DFT results

Crystal & Space group & Method & Calculated band gap Eg [eV] & lab value \\
\hline
Hg2CdTeSe2 & Cmc21 & r2SCAN+rVV10 & 0.00 & - \\
Sn4S5 & I4/m & r2SCAN & 0.00 & - \\
Cs3OI & P63/mmc & r2SCAN+rVV10 & 2.22 & - \\
BeSiAsP & I212121 & HSE06 & 1.52 & - \\
Sc3SiN2 & P63/mmc & r2SCAN & 0.00 & - \\
InAlSb2 & P-4m2 & DD-r2SCANH with spin-orbit coupling & 1.14 & - \\
calcium yttrium aluminate & Aem2 & r2SCAN & 4.49 & - \\
Al2Te2Se & Imm2 & r2SCAN+rVV10 & 2.23 & - \\
CaMg2P2 & P-3m1 & HSE06 & 2.08 & - \\
Cr3P & I-4 & PBEsol & 0.00 & - \\
Ba4AsS2 & Cmcm & r2SCAN & 0.00 & - \\
Mn3Se2S4 & Pbca & HSE06 & 1.94 & - \\
beta-Ga2Se3 & Cc & GW (G₀W₀@HSE06) & 2.65 & band gap = 1.98 eV (β, 300 K, indirect, optical absorption) \\
Ca2BN2Cl & Pnma & HSE06 & 4.56 & band gap = 3.99 eV (powder, diffuse reflectance) \\
strontium hydroxide fluoride & P21/m & HSE06 & 6.13 & - \\
Zr2MoO6 & C2/m & HSE06 & 1.75 & - \\